At the GGA-PBE level, Ti₃Co₃GeSi₂ in P-6, no. 174 (remark: doubtful: it includes the strain energy of another functional's geometry) shows a ΔHf of -0.72 eV per atom.

According to r²SCAN+rVV10, SrAg₄BaO₄ in C2, no. 5 (remark: doubtful: it includes the strain energy of another functional's geometry) has a ΔHf of -1.27 eV per atom.

At the PET-OMat-S (machine-learned potential) level, Ti₂IrNiSi₂ in P2₁/m, no. 11 shows a ΔHf of -0.90 eV per atom.

According to SevenNet-l3i5 (machine-learned potential), Li₃Ag₃F₅Br in P3m1, no. 156 has a ΔHf of -1.78 eV per atom.

At the PBE+D3(BJ) level, Li₈SrCaB₄O₁₂ in P2/m, no. 10 (remark: doubtful: it includes the strain energy of another functional's geometry) shows a ΔHf of -2.53 eV per atom.

According to rSCAN, monoclinic KO₃Cl in P2₁/m, no. 11 has a ΔHf of -0.83 eV per atom. In experiments on it, the formation enthalpy is -397.7 kJ/mol (298.15 K, National Bureau of Standards evaluation of thermochemical measurements).

At the GGA-PBEsol level, CuRu3 in R-3m shows a ΔHf of 0.19 eV per atom.

At the GGA-PBE level, Mg₃ScGaO₆ in R3m, no. 160 (remark: doubtful: it includes the strain energy of another functional's geometry) shows a ΔHf of -2.76 eV per atom.

At the DFT-LDA level, CeLaTa₂Te₂ in P4mm, no. 99 (remark: doubtful: it includes the strain energy of another functional's geometry) shows a ΔHf of -0.22 eV per atom.

At the GGA-PBE level, orthorhombic MgSiN2 in Pna21 (remark: doubtful: it includes the strain energy of another functional's geometry) shows a ΔHf of -1.12 eV per atom.

At the rev-vdW-DF2 level, a sheet of GeSb2S4 shows a ΔHf of -0.29 eV per atom.

At the r²SCAN+rVV10 level, Na₂Cu₂TeO₆ in C2/m, no. 12 (remark: doubtful: it includes the strain energy of another functional's geometry) shows a ΔHf of -1.31 eV per atom.

At the rSCAN level, Ti3AlN4 in Pm-3m (remark: doubtful: it includes the strain energy of another functional's geometry) shows a ΔHf of -1.74 eV per atom.

According to GGA-PBE, Sm2Cr2Fe15 in R-3m has a ΔHf of 0.04 eV per atom.

According to optB88-vdW, MnCoPtNi in Pmmm, no. 47 (remark: doubtful: it includes the strain energy of another functional's geometry) has a ΔHf of -0.13 eV per atom.

According to LAK, cubic perovskite yttrium orthoaluminate (remark: doubtful: it includes the strain energy of another functional's geometry) has a ΔHf of -3.55 eV per atom. In the lab, YAlO3 (perovskite, Pnma) shows a formation enthalpy of -1813.4 kJ/mol (298 K).